{"formula": "MgB2TiO6", "sg": "R-3", "xc": "MACE-MPA-0 (machine-learned potential)", "C44 [GPa]": 61.94}
{"formula": "NiCuF4", "sg": "Cmmm", "case": "-3% [100] uniaxial strain", "xc": "DFT (PBE)", "remark": "doubtful", "distance from F to its farthest first-shell neighbor [Å]": 2.112, "average strain perpendicular to the loading direction [%]": 0.743}
{"formula": "Pd2TeSeS2", "sg": "Pc", "xc": "LAK", "V/N [Å³ per atom]": 25.2}
{"formula": "AlInPAs", "sg": "Pmm2", "case": "+2.4% (001) biaxial strain", "xc": "DFT (PBE)", "computed lowest direct band-gap energy E_dir [eV]": 0.808}
{"formula": "NiO (nickel oxide)", "sg": "R-3m", "case": "-1% [11-20] uniaxial strain", "xc": "DFT (PBEsol)", "average strain perpendicular to the loading direction [%]": 0.377}
{"formula": "Ba2InNbO6 (barium indium niobate)", "sg": "P4/mmm", "case": "+1% (001) biaxial strain", "xc": "DFT (PBE)", "V/N [Å³ per atom]": 15.0}
{"formula": "moissanite-6H (silicon carbide)", "case": "initial space group P63mc", "xc": "GFN1-xTB (tight binding)", "K0 [GPa]": 204, "measured": "bulk modulus 222 GPa (6H, ceramic, representative of fully dense polycrystal)"}
{"formula": "L12 Pt3Ni", "xc": "optB88-vdW", "remark": "without LO-TO splitting", "maximum zone-center phonon frequency (no LO-TO splitting) [cm⁻¹]": 215}
{"formula": "GeSi5N8", "sg": "Pm", "xc": "optB88-vdW", "V/N [Å³ per atom]": 10.9}
{"formula": "CdF2 (cadmium fluoride)", "sg": "P4_2/mnm", "xc": "DFT (r2SCAN)", "εs": 7.2, "measured": "CdF2 (fluorite, Fm-3m): static permittivity 8.33 (298 K)"}
{"formula": "ZnMg3F8", "sg": "Cmmm", "xc": "DFT (PBE)", "remark": "doubtful", "directionally averaged hole effective mass (harmonic mean) [m0]": 2.034}
{"formula": "ZnNi2Mg", "sg": "Fm-3m", "case": "in the unit cell of MgNi2Sn", "xc": "DFT (r2SCAN)", "total magnetic moment per atom [μB/atom]": 0.11}
{"formula": "W2Hf2N5", "sg": "C2/m", "case": "+4.5% (001) biaxial strain", "xc": "optB88-vdW", "DOS near EF (about ±0.2 eV) [states/eV per atom]": 0.253}
{"formula": "ScTaO4 (scandium tantalate)", "sg": "Cmc2_1", "xc": "DFT (PBEsol)", "remark": "doubtful", "electron band mass [m0]": 2.08}
{"formula": "Sr2CuO3", "sg": "Immm", "case": "+1.5% biaxial strain in the (001) plane", "xc": "DFT (PBEsol)", "lattice parameter a [Å]": 3.547, "lattice parameter b [Å]": 3.975, "cell length c [Å]": 12.40, "volumetric mass density [g cm⁻³]": 5.446, "average nearest-neighbor distance ⟨dNN⟩ [Å]": 2.112, "shortest center-to-vertex distance in the Sr coordination polyhedron [Å]": 2.465, "measured": "Sr2CuO3 (orthorhombic chain cuprate, Immm): a = 12.72, b = 3.904, c = 3.496 Å (powder X-ray diffraction, on the paper's own axes)"}
{"formula": "Ni2YSi2", "sg": "I4/mmm", "case": "at 6 GPa", "xc": "DFT (PBEsol)", "relative volume variation [%]": -3.663}
{"formula": "W2Se3Te", "sg": "P3m1", "xc": "DFT (LDA)", "computed E_gap [eV]": 0.69}
{"formula": "NaSbSTe", "sg": "Pmm2", "xc": "r2SCAN+D3(BJ)-ATM", "DOS near EF (about ±0.4 eV) [states/eV per atom]": 0.173}
{"formula": "SnBi4", "sg": "I4/mmm", "xc": "DFT (PBE)", "enthalpy of formation [eV atom⁻¹]": 0.12}
{"formula": "AgAu3", "sg": "Pmmn", "xc": "DFT (r2SCAN)", "computed E_gap [eV]": 0.00}
{"formula": "NbTa3N4O4", "sg": "Cm", "case": "+2% (001) biaxial strain", "xc": "MACE-MPA-0 (machine-learned potential)", "strain energy [meV atom⁻¹]": 12.55, "average in-plane stress (tensile positive) [GPa]": 7.130}
{"formula": "CrTiN2", "sg": "P4/mmm", "xc": "DFT (PBEsol)", "V/N [Å³ per atom]": 8.9}
{"formula": "GaCuSTe", "sg": "R3m", "case": "+1% [0001] uniaxial strain", "xc": "DFT (PBEsol)", "lattice parameter a [Å]": 3.961, "cell length c [Å]": 19.79, "volumetric mass density [g cm⁻³]": 5.428, "average nearest-neighbor distance ⟨dNN⟩ [Å]": 2.348, "distance from S to its farthest first-shell neighbor [Å]": 2.314, "average strain perpendicular to the loading direction [%]": -0.199}
{"formula": "B1 calcium selenide", "xc": "GW (G₀W₀@PBE)", "computed lowest direct band-gap energy E_dir [eV]": 4.582, "measured": "smallest direct gap 4.9 eV (NaCl structure, 2 K, at X)"}
{"formula": "Ti2ZrSi2Ge", "sg": "Cmmm", "case": "at 15 GPa", "xc": "MACE-MPA-0 (machine-learned potential)", "V/N [Å³ per atom]": 14.5}
{"formula": "BiZrBaNaO6", "sg": "P4_2/mmc", "xc": "DFT (r2SCAN)", "volumetric mass density [g cm⁻³]": 6.375, "average nearest-neighbor distance ⟨dNN⟩ [Å]": 2.251, "lattice parameter a [Å]": 5.892, "cell length c [Å]": 8.353}
{"formula": "AlY3N4", "sg": "Cmmm", "xc": "DFT (PBEsol)", "K0 [GPa]": 172}
{"formula": "Zn3Ca2O5", "sg": "Immm", "xc": "DFT (PBE)", "lattice parameter a [Å]": 3.206, "lattice parameter b [Å]": 4.243, "cell length c [Å]": 18.19, "volumetric mass density [g cm⁻³]": 4.782, "average nearest-neighbor distance ⟨dNN⟩ [Å]": 2.092, "shortest center-to-vertex distance in the O coordination polyhedron [Å]": 1.920}
{"formula": "Pt4CoFe3", "sg": "C2/m", "case": "+0.5% [001] uniaxial strain", "xc": "PET-OMat-S (machine-learned potential)", "strain energy [meV atom⁻¹]": 0.287, "axial stress under uniaxial loading (tensile positive) [GPa]": 1.276}
{"formula": "tungstenite (tungsten disulfide)", "sg": "P6_3/mmc", "xc": "DFT (r2SCAN)", "computed E_gap [eV]": 1.11, "measured": "band gap 1.4 eV (indirect, bulk)"}
{"formula": "TaRuCa2O6", "sg": "P4/mmm", "xc": "DFT (PBE)", "V/N [Å³ per atom]": 12.6}
{"formula": "PdPt5Ge2Si", "sg": "Amm2", "xc": "MACE-MPA-0 (machine-learned potential)", "remark": "without LO-TO splitting", "maximum zone-center phonon frequency (no LO-TO splitting) [cm⁻¹]": 307}